RbBiTe2 (rubidium bismuth telluride) (R-3m) by DFT-r2SCAN => optical dielectric constant 9.95
CaPbF6 (R-3) by r2SCAN+rVV10 => pressure coefficient of the mean refractive index 20.69 10⁻³ per GPa, stress-optical constant C_max 14.8 per TPa, max. AOFM for longitudinal acoustic waves 14.75 10⁻¹⁵ s³/kg, maximum Brillouin figure of merit n⁷p²/(ρv) 117.9 10⁻⁹ m² s/kg
L21 DyCu2In by PBEsol, at 300 K with vibrations => PBEsol volume at 300 K including vibrational effects 17.59 Å³ per atom [lab value: volume 17.91 Å³/atom (diffraction)]
Cs2TlInCl6 (cesium thallium indium chloride) (P21/c) by r2SCAN+rVV10 => formation energy from the elements -1.83 eV per atom
Li2AuP (F-43m) by DFT-r2SCAN => formation energy from the elements -0.56 eV per atom
WCoP (tungsten cobalt phosphide) (Pnma) by DFT-r2SCAN => planar-surface α_s 46 %, localized surface plasmon resonance quality factor −ε_1/ε_2 at 633 nm 0.00, R at 633 nm 54 %
KMgH3 (potassium magnesium hydride) (Pm-3m) by HSE06+D3 => calculated VBM–CBM gap 3.81 eV
Ni2GaAl2Si (nickel gallium aluminum silicide) (P-4m2) by DFT-r2SCAN => net magnetic moment μ 0.00 μ_B/atom
AcZnPO (P4/nmm) by DFT-r2SCAN => mass per unit volume 7.24 g cm⁻³, energy relative to competing phases -126 meV/atom, cohesive energy 4.87 eV per atom
TaO2(ClO2) (C2) by r2SCAN+rVV10 => mass per unit volume 5.14 g cm⁻³, energy relative to competing phases 266 meV/atom, cohesive energy 5.12 eV per atom
LiGaH4 (lithium gallium hydride) (P21/c) by r2SCAN+rVV10 => net magnetic moment μ 0.00 μ_B/atom
RbKSn4 intermetallic (Imm2) by DFT-r2SCAN => hyperbolic window width ΔE 0.00 eV, C*_ab 7, lightness L* 73, CIELAB red–green component -1, CIELAB b* -7, lowest plasma energy E_p over electric-field directions 2.27 eV
Li2OsSi (R-3m) by DFT-r2SCAN => ω_max(Γ) without LO-TO splitting 518 1/cm, lowest optical phonon frequency 112 1/cm, RMS phonon frequency 345 1/cm
Cs2CuPSe4 (C2) by r2SCAN, of the electrons alone, at long wavelengths => refractive index n 2.167, linear birefringence 0.294
K2Li3Bi4 intermetallic (I4/mmm) by DFT-r2SCAN => formation energy from the elements -0.44 eV per atom
NaIn2Bi intermetallic (Fm-3m) by DFT-r2SCAN => volume per atom 29.1 Å³ per atom
La2(CN2)F4 (R-3m) by DFT-r2SCAN => volume per atom 14.7 Å³ per atom
BiGaO3 (bismuth gallium oxide) (R3c) by DFT-r2SCAN => maximum thickness-mode coupling k_t² for longitudinal bulk acoustic waves 39.6 %, highest longitudinal piezoelectric charge constant 189.5 pC/N, highest longitudinal piezoelectric stress constant 5.14 C/m², highest e31,f of a substrate-clamped film 9.05 C/m², maximum piezoelectric voltage constant g_33 150.2 mV m/N, maximum energy harvesting figure of merit e31,f²/ε 96.0 GPa
BiTeI (P-3m1) by r2SCAN+rVV10 => formation energy from the elements -0.41 eV per atom [lab value: BiTeI (P3m1): formation enthalpy -82.58 kJ/mol (298 K, EMF data of Aliev and Babanly 2008)]
Cs2CaGeBr6 (P63mc) by r2SCAN+rVV10 => net magnetic moment μ 0.00 μ_B/atom
Ti2GaO (titanium gallium oxide) (P63/mmc) by r2SCAN+rVV10 => formation energy from the elements -1.64 eV per atom
SiN2 (Pa-3) by DFT-r2SCAN => absorption length at 30.4 nm (TDDFT) 20.5 nm, absorption length at 58.4 nm (TDDFT) 4.7 nm, TDDFT reflectance at 30.4 nm 2.31 %, TDDFT reflectance at 58.4 nm 47.9 %
Sr2Ga3SnH3 (strontium gallium tin hydride) (P3m1) by r2SCAN with spin-orbit coupling => fraction of the CBM spin texture along a single axis (r2SCAN) 94 %, r²SCAN spin-splitting energy ΔE at the CBM 1 meV, spin splitting at the top of the valence band with the r2SCAN meta-GGA 0.000 meV, r2SCAN Rashba coefficient α_R at the CBM 0.12 eV Å, r2SCAN-calculated Rashba SOC parameter α of the VB edge 0.01 eV Å
K2Dy3O(BO3)3 (Cm) by DFT-PBEsol => highest longitudinal piezoelectric stress constant 1.86 C/m², highest longitudinal piezoelectric charge constant 50.4 pC/N, maximum piezoelectric voltage constant g_33 227.8 mV m/N, maximum shear piezoelectric coefficient 83.1 pC/N, hydrostatic piezoelectric coefficient d_h 15.5 pC/N, maximum thickness-mode coupling k_t² for longitudinal bulk acoustic waves 21.5 %